formula, symmetry, case, method, remark, volume [Å³/atom], lab value
orthorhombic Mn1 Ni2 Zn1, "Pmmm, orthorhombic", -, PBE+rVV10L, -, 12.0, -
orthorhombic Mo1 W5, "Cmmm, orthorhombic", uniaxial [100] strain of -1%, PET-OMat-S (machine-learned potential), -, 16.0, -
rhombohedral Cu2 P1 Se1, "R-3m, rhombohedral", -, DFT (PBEsol), -, 14.8, -
cubic Bi1 La4 Sb3, "Pm-3m, cubic", uniaxial [001] strain of -2.25%, DFT (r2SCAN), -, 35.1, -
LaPt3B, P6/mmm, +1.6% biaxial strain in the (0001) plane, DFT (r2SCAN), -, 17.6, -
trigonal In2 O3, "P-3m1, trigonal", -, PET-MAD-S 1.6 (machine-learned potential), -, 12.4, In2 O3 (R-3c): volume 12.61 Å³/atom (diffraction)
K2NiF4-type Sr2TiO4, -, at a pressure of 4 GPa, DFT (r2SCAN), -, 13.3, Sr2TiO4 (I4/mmm) at ambient pressure: volume 13.58 Å³/atom (diffraction)
AlCNi3, Pm-3m, -, DFT (PBE), -, 10.7, -
cubic Al1 Sc3 Si1, "Pm-3m, cubic", -, DFT (LDA), -, 23.2, -
tetragonal Ge1 O2 Sn1, "P4mm, tetragonal", -, rev-vdW-DF2, -, 16.0, -
CsCl-type LaZn, "Pm-3m, cubic", -, DFT (r2SCAN), -, 26.5, volume 26.37 Å³/atom (diffraction)
monoclinic Al1 Ga3 In2 N6, "Cm, monoclinic", -3% isotropic strain within the (001) plane, DFT (PBEsol), -, 12.0, -
Hf3GeO8, Cmmm, -, DFT (PBEsol), -, 10.2, -
SiC, R3m, -, AM05, -, 10.5, SiC (P3m1): volume 10.34 Å³/atom (diffraction)
orthorhombic Mo2 Si4 Ti1 Zr1, "Pmm2, orthorhombic", -, DFT (LDA), -, 15.2, -
rhombohedral Mo2 O9 Sr3, "R-3c, rhombohedral", at a pressure of 6 GPa, PET-OMat-S (machine-learned potential), -, 12.8, -
Cd3Sb2, Pn-3m, -, DFT (r2SCAN), -, 30.9, -
trigonal N4 Ti3 W1, "P-3m1, trigonal", -, DFT (LDA), -, 9.5, -
tetragonal Fe1 Ge2 O6 Ta1, "P4/mmm, tetragonal", -, PET-OMat-S (machine-learned potential), -, 12.4, -
cubic Ba2 Co1 Fe1 O6, "Fm-3m, cubic", -, PET-OMat-S (machine-learned potential), -, 12.8, -
rhombohedral C7 Ta5 W2, "R-3m, rhombohedral", uniaxial [1-100] strain of +1%, PET-OMat-S (machine-learned potential), -, 11.1, -
CoMn, R-3m, -, DFT (LDA), doubtful, 9.8, -
rhombohedral Al4 S2 Se1 Te1, "R3m, rhombohedral", -, SevenNet-0+D3(BJ) (machine-learned potential), -, 23.9, -
VO2, Pmc21, -, DFT (PBE), not the ground state; doubtful: the cell's symmetry or starting geometry may have kept it from a lower structure, 11.0, VO2 (P21/c): volume 9.84 Å³/atom (diffraction)